r²SCAN+SOC predicts that L12 ZrAl3 [Pm-3m] has a DOS within ~0.2 eV of EF of 0.434 states/eV per atom and a Fermi-surface average of vF of 7.440 10⁵ m/s.
GGA-PBEsol gives NbGa [Cmcm] a shear sound speed (polycrystalline) of 3.117 km s⁻¹ and a Debye temperature (elastic) of 409.7 K.
HSE predicts that BiNbO4 [C2/c] has a calculated bandgap energy of 3.71 eV. When BiNbO4 (phase not stated) is measured, the band gap is 3.5 eV.
LAK gives Au2CuZn [P4/mmm] (remark: doubtful: it includes the strain energy of another functional's geometry) a formation energy per atom of -0.09 eV per atom.
SevenNet-0 (machine-learned potential) gives Cu6SnGe [P-6m2] an elastic modulus C44 of 20.80 GPa, a polycrystalline Poisson's ratio ν (Hill average) of 0.416, a polycrystalline P-wave velocity of 4.063 km s⁻¹, a shear sound speed (polycrystalline) of 1.538 km s⁻¹ and a Debye temperature (elastic) of 217.3 K.
r²SCAN gives RbNaIn2Br4 [P2/m] a direction-averaged optical dielectric constant of 3.628 and a long-wavelength index of refraction (isotropic average) of 1.905.
PET-OMat-S (machine-learned potential) gives Sr2Mg2PdPtSi4 [C222] (+2.25% biaxial strain in the (100) plane, other dimensions held) a minimum optical phonon frequency ω_min at the Γ point (imaginary modes negative) of 69.19 cm^-1.
r²SCAN predicts that KRb3Cl4F4 [Amm2] has a unit-cell edge length a of 5.563 Å, a unit-cell edge length b of 5.562 Å, a lattice parameter c of 18.67 Å, a ρ of 2.950 g/cm^3, a ⟨dNN⟩ of 2.408 Å and a mean nearest-neighbor distance dNN(Cl) of 2.091 Å.
PET-MAD-S 1.6 (machine-learned potential) gives TiNbAl4 [F-43m] an atomic volume of 15.7 Å³/atom.
HSE predicts that B5N3PAs [Imm2] (at 6 GPa) has a calculated bandgap energy of 1.24 eV.
r²SCAN gives Cs2PoI6 [I4/m] a direction-averaged optical dielectric constant of 4.486 and a long-wavelength index of refraction (isotropic average) of 2.118.
r²SCAN gives SrNiSi [P4/nmm] an atomic volume of 23.7 Å³/atom.
r²SCAN+D3(BJ)-ATM gives Al3GaO4 [C2] a calculated bandgap energy of 2.51 eV.
evGW0@r²SCAN predicts that orthorhombic CdP2 has a calculated direct band gap of 2.509 eV. Experiment gives CdP2 (P43212) a band gap of 2.02 eV (single crystal, 293 K).
r²SCAN gives MgSc2Zn [P4mm] an atomic volume of 21.1 Å³/atom.
GGA-PBEsol gives CuZnAlSe3 [Cm] (remark: without LO-TO splitting) an ω_max(Γ) of 374 cm^-1.
GGA-PBEsol gives Sc3Ni2Hg [P4/mmm] a minimum optical phonon frequency ω_min at the Γ point (imaginary modes negative) of 68.49 cm^-1.
HSE predicts that Ti2N2O [I4/mmm] has a calculated direct band gap of 2.146 eV.
SevenNet-l3i5 (machine-learned potential) predicts that Hf2V3Rh [R-3m] has a shear modulus (VRH average) of 14.94 GPa, a Young's modulus E in the Hill approximation of 43.52 GPa, an elastic modulus C11 of 172.1 GPa, an elastic modulus C12 of 154.7 GPa, an elastic modulus C13 of 164.3 GPa and an elastic modulus C33 of 262.2 GPa.
GGA-PBEsol predicts that Cs2SrZn2Se3S [Cm] has a B0 of 24 GPa.
r²SCAN predicts that ZrRuRhGa [F-43m] (+3.38% shear strain between [110] and [001]) has a DOS within ~0.2 eV of EF of 0.086 states/eV per atom, an energy difference ΔE with respect to the unstrained lattice of 5.355 meV atom⁻¹ and a shear stress of 3.284 GPa.
r²SCAN+SOC gives La2Ge2Se [R-3m] a DOS within ~0.2 eV of EF of 0.349 states/eV per atom.
r²SCAN+D3(BJ) predicts that Na2PdH6 [Fm-3m] (+3% uniaxial strain along [001], other dimensions held) has a minimum optical phonon frequency ω_min at the Γ point (imaginary modes negative) of 142.9 cm^-1, a direction-averaged optical dielectric constant of 3.326, a long-wavelength index of refraction (isotropic average) of 1.824 and a signed birefringence (nε − nω) of -0.002.
GGA-PBEsol predicts that Ru3Si [Fm-3m] has an atomic volume of 13.2 Å³/atom.